Calculated properties

In4N2SbAs in Pmm2, 2 + 2 superlattice | optB88-vdW | volume: 24 Å³ per atom
hexagonal V4Ga2PN in P-6m2, (2,2) superlattice | DFT (PBE) | volume: 13 Å³ per atom
hexagonal WMoCo3Ni3 in P-6m2, (1,1) superlattice | MACE-MPA-0 (machine-learned potential) | bulk modulus: 244 GPa
cubic perovskite barium metatitanate | r2SCAN meta-GGA | volume: 13 Å³ per atom [experiment: volume = 13.61 Å³/atom (diffraction)]
chalcopyrite magnesium germanium diarsenide | MACE-MPA-0 (machine-learned potential) | volume: 26 Å³ per atom
zinc-blende aluminum monophosphide | DFT (PBEsol) | energy of formation: -0.6 eV per atom [experiment: formation enthalpy = -164.5 kJ/mol (298 K, relative to white phosphorus)]
trigonal SnPbSSe in P3m1, (2,2) superlattice | DFT (PBEsol) (remark: doubtful) | density of states within about 0.4 eV of the Fermi level: 0.121 states/eV per atom
rhombohedral silver tantalate in R-3c | LAK | hole mass (harmonic mean over directions): 1.856 m_e
tetragonal TiGaAl2Sb4 in P-4m2 | r2SCAN meta-GGA (remark: doubtful: it includes the strain energy of another functional's geometry) | energy of formation: -0.1 eV per atom
Fe2Pt4CuNi in Pmma, 2 + 2 superlattice | MACE-MPA-0 (machine-learned potential) | volume: 14 Å³ per atom
triclinic GaBiSb2Se6 in P1, (1,1) superlattice | MACE-MPA-0 (machine-learned potential) | energy of formation: -0.3 eV per atom
TaNbCN in P3, 2 + 2 superlattice | DFT (PBEsol) | energy of formation: -0.8 eV per atom
monoclinic TiMoSSe2Te in Pm, (2,2) superlattice | r²SCAN+D3(BJ) | mean distance from Mo to its 6 nearest neighbours: 2.561 Å | mean distance from Ti to its 6 nearest neighbours: 2.566 Å
zirconium sulfocarbide MAX phase in P6_3/mmc | DFT (PBEsol) | density of states within about 0.4 eV of the Fermi level: 0.227 states/eV per atom
TiS2, sheet, two layers, turned 180°, S over Ti | vdW-DF2 | ionization potential: 6.2 eV
monoclinic Ta2Nb4C3N3 in Pc, (2,2) superlattice | DFT (PBE) | computed band gap: 0.0 eV
orthorhombic PtPdSi2 in Pmc2_1 | DFT (PBE) | volume: 15 Å³ per atom
tetragonal MgCdGe2As4 in I-4, (1,1) superlattice | PBE+D3(BJ) | volume: 25 Å³ per atom
CoBr2, sheet | HSEsol | net moment: 1.0 μB per atom
Cd2MgZnS2Se2 in P3m1, 2 + 2 superlattice | DFT (PBEsol) | computed band gap: 1.3 eV
orthorhombic Sc2ZrAs2Se2 in Pmmm | DFT (PBE) | volume: 23 Å³ per atom
chalcopyrite CGSe in I-42d | DFT (PBE) | lattice constant a: 5.673 Å | lattice constant c: 11.26 Å | density: 5.338 g/cm³ | mean distance to the nearest neighbour: 2.440 Å | mean distance from Se to its 4 nearest neighbours: 2.450 Å [experiment: a = 5.618, c = 11.01 Å (chalcopyrite, 298 K), density = 5.56 g/cm³ (chalcopyrite)]
ZnCdHg4S2Te4 in P3m1, 1 + 1 superlattice | Stillinger-Weber (force field) | volume: 29 Å³ per atom
HfZr2MoC2N2 in Cm, 1 + 1 superlattice | DFT (PBEsol) | density of states within about 0.4 eV of the Fermi level: 0.457 states/eV per atom
hexagonal SnSiC2 in P6_3mc | GLLB-SC | hole mass (harmonic mean over directions): 0.496 m_e
GeBrI, sheet, two layers, parallel, I over Ge | DFT (PBE) (remark: doubtful) | electron affinity: 4.5 eV
tetragonal BST 50/50 in P4/mmm, (1,1) superlattice | r2SCAN meta-GGA | volume: 12 Å³ per atom
orthorhombic PdPb4 in Ccce | RPBE | density of states within about 0.4 eV of the Fermi level: 0.494 states/eV per atom
MnFe2Ni in Pmmm | SevenNet-0 (machine-learned potential) | shear modulus (Hill average): 54.78 GPa | Young's modulus (Hill average): 146.4 GPa | highest zone-centre vibration of the computed cell: 267.2 cm⁻¹
Ge2P2Te, 2D slab, double layer, interlayer rotation 180°, P over a subsurface P site | PBE+D3(BJ) | lattice constant a: 3.596 Å | mean distance to the nearest neighbour: 2.426 Å | height between the outermost atoms: 18.10 Å | spacing of the two layers' centres: 10.36 Å
Zr3O in P6322 | SevenNet-l3i5 (machine-learned potential) | volume: 18 Å³ per atom [experiment: Zr3O (R-3c): volume = 17.83 Å³/atom (diffraction)]
anhydrous magnesium chloride, 2D slab, bilayer, 0° twist, Cl atop Cl | PBE+D4 | binding energy of the two layers: 0.104 J/m²